| Formula | Symmetry | Functional | Result | experiment |
|---|---|---|---|---|
| BrHgI | P2₁ | HSE06 | calculated least direct gap 3.03 eV | BrHgI (alloy, Cmc21): band gap 2.7 eV (approximate absorption edge from UV-vis diffuse reflectance) |
| F₃Mo | R3̄c | r2SCAN | volume 14.2 Å³/atom | volume 14.10 Å³/atom (diffraction) |
| gamma2′-AuCd | - | r2SCAN | calculated band gap 0.00 eV | - |
| K₂Li₂O₄Pb | C2/m | r2SCAN | energy to give off O2 2.83 eV per molecule; mass that the first step gives off as O2 4.4 % | - |